DFT results

normal spinel Mg2SnO4 / MACE-MPA-0 (machine-learned potential) / polycrystalline longitudinal sound velocity: 7.103 km/s / aggregate shear-wave velocity V_S: 3.789 km/s / Debye temperature (elastic): 556.3 K; vs experiment: longitudinal speed of sound = 6.83 km/s (spinel, polycrystal), transverse speed of sound = 3.91 km/s (spinel, polycrystal)
zinc-blende CuCl (F-43m), (110) surface, 11.5 Å film / PET-MAD-S 1.6+D3(BJ) (machine-learned potential) (remark: doubtful: the cells may differ in a second way, such as a distortion that only some of them made, so their differences needn't come from the stated change) / surface energy per unit area: 0.08 J m-2
(11-20)-oriented wurtzite ZnS surface (P6_3mc), 7.6 Å film / GGA-PBE / ionization potential (IP): 6.18 eV; vs experiment: ZnS (phase not stated): ionisation energy = 7.5 eV
TaMoS4 (tantalum molybdenum sulfide) (Pm), 2D slab, 1 layer / PBE+D3(BJ) / electron work function: 5.90 eV
Ag2PbO2 (C2/c), N substituting for O, 12.5% N / GGA-PBE / a: 8.810 angstrom / unit cell dimension b: 9.187 angstrom / length of lattice vector c: 6.220 angstrom / average bond length at the dopant site (4 nearest neighbors): 2.203 angstrom / ΔV/V (per-atom volumes): 0.304 %
SnGe3 (tin germanide) (P3m1) / GFN1-xTB (tight binding) / volume per atom: 26.1 Å³ per atom
spinel CdRh2O4 / r²SCAN (remark: doubtful) / formation energy: -1.08 eV/atom
Zn4SiGe3N8 (P1) / GGA-PBE / K_0: 154 GPa
Li2Sb2Se3S (P1) / GGA-PBEsol / volume per atom: 21.9 Å³ per atom
Cs2BrI (P4/mmm) / r²SCAN (remark: doubtful) / directionally averaged hole effective mass (harmonic mean): 1.259 m₀
GeS2 (Fdd2) / GGA-PBE / formation energy: -0.33 eV/atom; vs experiment: GeS2 (P21/c): formation enthalpy = -125 kJ/mol, or -0.431 eV per atom (at 298 K, by fluorine bomb calorimetry)
Au3AsS3 (R3c) / PET-MAD-S 1.6 (machine-learned potential) / formation energy: -0.11 eV/atom
CsRbPtI6 (F-43m) / LAK / volume per atom: 42.5 Å³ per atom
(0 1 0)-oriented SnSiO4 surface (Cmmm), 13.0 Å film / GGA-PBE / surface energy per unit area: 1.03 J m-2
V2WTi intermetallic (Fm-3m) / GGA-PBEsol / volume per atom: 14.3 Å³ per atom
PbSnSe2 (lead tin selenide) (P1), Au at the Pb position (Au_Pb) (site 1 of 3), 1 in 6 / GGA-PBEsol / a: 4.222 angstrom / unit cell dimension b: 7.320 angstrom / length of lattice vector c: 11.25 angstrom / average bond length at the dopant site (6 nearest neighbors): 2.917 angstrom / ΔV/V (per-atom volumes): -1.482 %
AlIn2Ga5As8 (aluminum indium gallium arsenide) (Cm) / DFT-LDA (remark: doubtful: the gap is so narrow that the bands may be inverted) / directionally averaged hole effective mass (harmonic mean): 0.051 m₀
Ti2GaAl (Pmmm), (110) surface, 4.6 Å film / GGA-PBE / mean nearest-neighbour distance: 2.751 angstrom / vertical distance between the film's topmost and bottommost nuclei: 2.472 angstrom / separation of the closest pair of atoms: 2.693 angstrom
AlNbTe4 (aluminum niobium telluride), 2D slab / r²SCAN / N(E) within ~0.4 eV of E_F: 0.348 states/eV per atom
Li4Zn4As3P (P-43m), Al at the Zn position (Al_Zn), 1 in 8 / GGA-PBEsol / a: 5.850 angstrom / average bond length at the dopant site (4 nearest neighbors): 2.510 angstrom / ΔV/V (per-atom volumes): 1.108 %
Ga2SeS (R3m), 2D slab, 2 layers / HSE06@PBE / theoretical VBM–CBM gap: 2.45 eV
Pd3P (palladium phosphide) (Pnma) / r²SCAN / theoretical VBM–CBM gap: 0.00 eV; vs experiment: band gap = 0 eV (Fe3C type, oP16, a metal, no gap)
Sn2GeSiO8 (C2/m), neutral vacancy on the O sublattice (V_O) (next to 1 Ge, 1 Si and 1 Sn), 36-atom cell, from the pure elements / PBE+D3 / defect formation energy: 3.42 eV
SnSSe (P3m1), 2D slab, 2 layers / HSE06@PBE / ionization potential (IP): 6.71 eV